DFT results

| Formula | Space group | System | Functional | Remark | Result | expt. |
|---|---|---|---|---|---|---|
| Mg2Zn3S5 | R3m, rhombohedral | ε_biax = +1.5% in the (0001) plane | PET-MAD-S 1.6+D3(BJ) (machine-learned potential) | - | energy relative to the unstrained cell 3.542 meV/atom; mean in-plane stress, positive in tension 1.861 GPa | - |
| AgGaSSe | - | atomically thin sheet | PBE+D4 | doubtful | work function 5.84 eV | - |
| WZrSe4 | P-6m2 | - | optB88-vdW | - | bulk modulus 43 GPa | - |
| beta-disodium disulfide | - | - | DFT (PBEsol) | - | lattice constant a 4.456 Å; lattice constant c 10.05 Å; density 2.116 g/cm³; mean distance to the nearest neighbour 2.516 Å; shortest distance from Na to another atom 2.791 Å | a = 4.494, c = 10.228 Å (X-ray rotation and powder photographs), density = 2.05 g/cm³ (β, Li2O2 type) |